Simulation summary

* YPd2Ga (Fm-3m): DFT-PBEsol volume 17 Å³/atom
* ordered MgSe0.5Te0.5 (R3m): DFT-r2SCAN volume 30 Å³/atom
* ordered Sn0.125Si0.875 (Pm): MS-B86bl volume 22 Å³/atom
* Cu9Sn2Rh (Immm): DFT-r2SCAN volume 13 Å³/atom
* Nb2V3Ni (R-3m): r²SCAN+rVV10 volume 14 Å³/atom
* NbMo2Si6 (C222), -2% biaxial strain in the (001) plane: DFT-r2SCAN volume 13 Å³/atom
* Ga4SiGeSe2 (I-4): PET-MAD-S 1.6+D3(BJ) (machine-learned potential) volume 23 Å³/atom
* wurtzite ZnTe (P63mc), -0.75% biaxial strain in the (10-10) plane: r²SCAN+D3(BJ) volume 28 Å³/atom; vs expt.: unstrained ZnTe (P63mc): volume 27.59 Å³/atom (diffraction)
* Sr6S5 (C2/m): PET-MAD-S 1.6+D3(BJ) (machine-learned potential) volume 30 Å³/atom
* IrPt3 (Pm-3m): DFT-PBEsol volume 15 Å³/atom
* Nb8Al (Fmmm): SevenNet-l3i5 (machine-learned potential) volume 18 Å³/atom
* NbAu5 (Cmmm): DFT-r2SCAN volume 18 Å³/atom
* WPt2 (Cmcm): DFT-PBEsol volume 15 Å³/atom
* Ag3BiSe4 (I-42m): DFT-r2SCAN volume 28 Å³/atom
* Ca2BiTaO6 (R-3): SevenNet-0 (machine-learned potential) volume 14 Å³/atom
* Zr3N2 (R-3m): HSEsol volume 14 Å³/atom